DFT results

GW (G0W0 from LDA) predicts that brucite MgH2O2 has a calculated VBM–CBM gap of 7.61 eV.
r2SCAN meta-GGA gives Zr2MoN in P6_3/mmc a D_calc of 7.604 g/cc, a mean nearest-neighbour distance of 2.446 Å, a unit cell dimension a of 3.175 Å, a c of 14.63 Å and a mean Mo-site bond distance (CN = 12) of 3.058 Å.
r2SCAN meta-GGA gives TiTaCu2 in Pmmm a cell volume per atom of 14.4 Å3/atom.
r2SCAN meta-GGA gives L12 ZrAl3 in Pm-3m a K0 of 111 GPa.
DFT (PBEsol) gives 2H-SiC in P6_3mc (+1.2% uniaxial strain parallel to [0001]) a frequency of the lowest Γ-point optical mode (negative values denote imaginary frequencies) of 253.8 cm^-1, a mean phonon thermal conductivity κph at a temperature of 300 K of 449.2 W/m-K, a lattice thermal conductivity perpendicular to the c axis at 300 K of 476.5 W/m-K, a c-axis lattice thermal conductivity at 300 K of 394.5 W/m-K and a mean phonon thermal conductivity κph at 300 K, excluding phonon-isotope scattering of 506.9 W/m-K. Experiment gives unstrained SiC (4H, P63mc) a thermal conductivity of 4.9 W/(cm K) (298 K, high purity) and a thermal conductivity of 345 W/(m K) (single crystal, along c, 300 K, semi-insulating). Experiment gives unstrained SiC (phase not stated) a thermal conductivity of 4.8 W/(cm K) (in the basal plane, 298 K, pure material, highest achieved).
HSE06@PBE gives Na2O in Fm-3m a calculated smallest direct gap of 3.481 eV.
r2SCAN meta-GGA predicts that tetragonal PtS (-1.5% uniaxial strain parallel to [001]) has a unit cell dimension a of 3.521 Å, a c of 6.020 Å, a D_calc of 10.11 g/cc, a mean nearest-neighbour distance of 2.316 Å, a shortest bond length from S to its first coordination sphere of 2.316 Å and a distance from S to its farthest first-shell neighbor of 2.316 Å. In experiments on unstrained PtS (P42/mmc), the density is 10.25 g/cm³. In experiments on unstrained PtS (tetragonal, P42/mmc), a = 3.47, c = 6.109 Å.
DFT (PBEsol) predicts that CsCl-type LaCd in Pm-3m has a cell volume per atom of 28.8 Å3/atom. In experiments on LaCd (Pm-3m), the volume is 29.89 Å³/atom (diffraction).
r2SCAN meta-GGA predicts that Na2PtH4 in I4/mmm has a cell volume per atom of 12.7 Å3/atom. Measurements on Na2PtH4 (I4/mmm) find a volume of 13.49 Å³/atom (diffraction).
PET-OMAD-S (machine-learned potential) predicts that half-Heusler YPtSb (external pressure of 1 GPa) has a cell volume per atom of 23.0 Å3/atom. In experiments on YPtSb (F-43m) at ambient pressure, the volume is 23.05 Å³/atom (diffraction).
PET-OMAD-S (machine-learned potential) predicts that antifluorite Rb2Se in Fm-3m has a K0 of 15 GPa.
GW (G0W0 from PBE) gives GeSi3 in P3m1 (-0.8% biaxial strain in the (0001) plane) a calculated smallest direct gap of 1.428 eV.